When MgTa2O6 in P42/mnm is calculated with GGA-PBEsol (remark: without LO-TO splitting), the maximum zone-center phonon frequency (no LO-TO splitting) is 875 cm-1.

We ran MACE-MPA-0+D3(BJ) (machine-learned potential) on monoclinic ordered AlP0.625Sb0.375 in Pm, #6 (+1.5% equibiaxial strain in (010)) (remark: without LO-TO splitting) and found that its maximum zone-center phonon frequency (no LO-TO splitting) is 414 cm-1.

When tetragonal Mn2Sc3Mg in P4/mmm, #123 (using the MgSc3Ru2 cell parameters) is calculated with GGA-PBEsol (remark: without LO-TO splitting), the maximum zone-center phonon frequency (no LO-TO splitting) is 254 cm-1.

When trigonal Ag2KCsTe2 in P-3m1, #164 is calculated with r2SCAN meta-GGA (remark: without LO-TO splitting), the maximum zone-center phonon frequency (no LO-TO splitting) is 130 cm-1.

We ran GGA-PBEsol on trigonal Cu4SSeTe2 in P3m1, #156 (+1% equibiaxial strain in (10-10)) (remark: without LO-TO splitting) and found that its maximum zone-center phonon frequency (no LO-TO splitting) is 285 cm-1.

When tetragonal GaZn2Cd in P4/mmm, #123 is calculated with HISS (remark: without LO-TO splitting), the maximum zone-center phonon frequency (no LO-TO splitting) is 245 cm-1.

We ran PET-MAD-S 1.6 (machine-learned potential) on Cs2RbWCl6 in Fm-3m (remark: without LO-TO splitting) and found that its maximum zone-center phonon frequency (no LO-TO splitting) is 340 cm-1.

When rhombohedral Sn4CuPd2 in R-3m, #166 ([0001], [1-100] shear strain component = +1.8%) is calculated with PET-OMAD-S (machine-learned potential) (remark: without LO-TO splitting), the maximum zone-center phonon frequency (no LO-TO splitting) is 224 cm-1.

We ran HSE12 on orthorhombic PtIrWV in Pmmm, #47 (remark: without LO-TO splitting) and found that its maximum zone-center phonon frequency (no LO-TO splitting) is 244 cm-1.

We ran PET-MAD-S 1.6 (machine-learned potential) on orthorhombic ZnBeS2 in Pmc21, #26 (remark: without LO-TO splitting) and found that its maximum zone-center phonon frequency (no LO-TO splitting) is 587 cm-1.

We ran r2SCAN meta-GGA on 15R-ZnS (-0.8% equibiaxial strain in (0001)) (remark: without LO-TO splitting) and found that its maximum zone-center phonon frequency (no LO-TO splitting) is 344 cm-1. Experiment gives unstrained ZnS (F-43m) a highest zone-centre phonon of 277 cm⁻¹ (Raman scattering at room temperature).

When half-Heusler PtTiGe (+1.6% equibiaxial strain in (001)) is calculated with PET-OMat-S (machine-learned potential) (remark: without LO-TO splitting), the maximum zone-center phonon frequency (no LO-TO splitting) is 236 cm-1.

We ran r2SCAN meta-GGA on orthorhombic AgCu3Nb6 in Amm2, #38 (-0.75% equibiaxial strain in (010)) (remark: without LO-TO splitting) and found that its maximum zone-center phonon frequency (no LO-TO splitting) is 254 cm-1.

We ran r2SCAN meta-GGA on monoclinic Al5N2PSbAs in Cm, #8 (remark: doubtful: it relaxed to a cell whose proportions differ from the given one's by over 8%; without LO-TO splitting) and found that its maximum zone-center phonon frequency (no LO-TO splitting) is 631 cm-1.

When tetragonal ReRb3O4 in I-42m, #121 (using the Cs3ReO4 cell parameters) is calculated with DFT-LDA (remark: without LO-TO splitting), the maximum zone-center phonon frequency (no LO-TO splitting) is 841 cm-1.

When rhombohedral Sc3S2 in R-3m, #166 ([11-20], [0001] shear strain component = +4.5%) is calculated with GGA-PBEsol (remark: without LO-TO splitting), the maximum zone-center phonon frequency (no LO-TO splitting) is 360 cm-1.

When orthorhombic ordered Ni3Sb0.5As0.5 in Cmmm, #65 is calculated with PET-OMat-S (machine-learned potential) (remark: without LO-TO splitting), the maximum zone-center phonon frequency (no LO-TO splitting) is 272 cm-1.

When rhombohedral Ga4InNAs4 in R3m, #160 is calculated with GGA-PBEsol (remark: without LO-TO splitting), the maximum zone-center phonon frequency (no LO-TO splitting) is 561 cm-1.

When SrPtH2 in R-3m is calculated with PET-MAD-S 1.6 (machine-learned potential) (remark: without LO-TO splitting), the maximum zone-center phonon frequency (no LO-TO splitting) is 2086 cm-1.

We ran SOGGA on RhPdCuAl in F-43m (at 6 GPa) (remark: without LO-TO splitting) and found that its maximum zone-center phonon frequency (no LO-TO splitting) is 317 cm-1.

We ran GGA-PBEsol on orthorhombic MoZrTi2C4 in Pmmm, #47 (remark: without LO-TO splitting) and found that its maximum zone-center phonon frequency (no LO-TO splitting) is 708 cm-1.

When Mg4Zn4S7Se in P3m1 is calculated with GGA-PBEsol (remark: without LO-TO splitting), the maximum zone-center phonon frequency (no LO-TO splitting) is 404 cm-1.

When tetragonal ordered Cd0.4Hg0.6Te in I-4m2, #119 is calculated with GGA-PBEsol (remark: without LO-TO splitting), the maximum zone-center phonon frequency (no LO-TO splitting) is 152 cm-1.

We ran GGA-PBEsol on SrTa2O6 in C2/m (remark: without LO-TO splitting) and found that its maximum zone-center phonon frequency (no LO-TO splitting) is 843 cm-1.